First-principles data

## Na3Cl2Br (I4/mmm), +2% biaxial strain in the (110) plane
PBEsol results
ΔE vs. the undeformed cell: 2.323 meV per atom
mean biaxial stress (tension positive): 1.027 GPa

## SrPbHfTiO6 (Pmmm), -3% biaxial strain in the (001) plane
PBEsol results
average electron effective mass: 0.71 mₑ

## Ta2O5 (Pmmn)
PBE results
computed lowest direct band-gap energy E_dir: 3.050 eV
measured: Ta2O5 (Amm2): band gap = 4.0 eV (powder, diffuse reflectance)

## MoSiC2 (P3m1), +2.4% biaxial strain in the (0001) plane, other dimensions held
PET-OMat-S (machine-learned potential) results
wavenumber of the lowest-lying optical phonon at the Brillouin zone centre (negative if imaginary): 142.1 cm-1

## MoSeTe (P-6m2), +2% biaxial strain in the (0001) plane, other dimensions held
rSCAN results
computed lowest direct band-gap energy E_dir: 0.366 eV

## anatase TiO2 (I41/amd), -1% biaxial strain in the (110) plane
RPBE results
remark: without LO-TO splitting
maximum zone-center phonon frequency (no LO-TO splitting): 592 cm-1
measured: unstrained TiO2 (anatase, I41/amd): highest zone-centre phonon = 639 cm⁻¹ (powder, Raman)

## Zn2SeTe (P-6m2)
PBE results
V/N: 22 Å^3/atom

## In3Al3N2As4 (P3m1)
optB88-vdW results
average DOS within approximately ±0.4 eV of the Fermi level: 0.110 states/eV per atom

## TaNbSe5 (Pmn21)
MS2 results
directional harmonic mean hole mass ⟨1/mh*⟩⁻¹: 0.689 mₑ

## TaVSe5 (I4mm), at 0.5 GPa
PBE results
V/N: 37 Å^3/atom

## MnS2 (Pa-3)
LDA results
magnetic moment: 0.3 μ_B/atom

## Hf3ZrO8 (Cmmm), at 15 GPa
r2SCAN results
remark: doubtful
average electron effective mass: 0.92 mₑ

## PtCuAl (F-43m)
PBEsol results
wavenumber of the lowest-lying optical phonon at the Brillouin zone centre (negative if imaginary): 170.7 cm-1

## α-LiAlO2 (R-3m), -0.75% biaxial strain in the (0001) plane
MACE-MPA-0 (machine-learned potential) results
V/N: 8 Å^3/atom
measured: unstrained LiAlO2 (P41212): volume = 10.43 Å³/atom (345 K, diffraction)

## Pb2TiSnO6 (Amm2)
SevenNet-0 (machine-learned potential) results
remark: without LO-TO splitting
maximum zone-center phonon frequency (no LO-TO splitting): 750 cm-1

## WMo3Te8 (Pmm2), -1% uniaxial strain along [001]
rev-vdW-DF2 results
V/N: 25 Å^3/atom